DFT results

DFT-r2SCAN predicts that monoclinic intermetallic Ba<sub>5</sub>LaPd<sub>4</sub> (C2/m) has a volume of 38.7 Å³/atom.

r2SCAN+rVV10 predicts that orthorhombic francium gadolinium copper sulfide (FrGd<sub>2</sub>CuS<sub>4</sub>) (Cmcm) has a volume of 24.9 Å³/atom.

DFT-r2SCAN gives orthorhombic intermetallic Ta<sub>6</sub>NbPd (Cmmm) a volume of 17.5 Å³/atom.

DFT-r2SCAN predicts that monoclinic sodium calcium protactinium sulfide (Na<sub>3</sub>Ca<sub>2</sub>PaS<sub>6</sub>) (C2/m) has a volume of 23.1 Å³/atom.

DFT-r2SCAN gives monoclinic lithium erbium tetraphosphate (C2/c) a volume of 12.1 Å³/atom.

DFT-r2SCAN predicts that monoclinic intermetallic ScHf<sub>3</sub>Pd<sub>4</sub> (Pm) has a volume of 18.6 Å³/atom.

DFT-r2SCAN gives orthorhombic barium strontium fluoride (BaSr<sub>2</sub>F<sub>8</sub>) (Immm) a volume of 14.8 Å³/atom.

DFT-r2SCAN predicts that bcc elemental sodium has a volume of 37.7 Å³/atom. In experiments on Na (Im-3m), the volume is 39.49 Å³/atom (293 K, diffraction).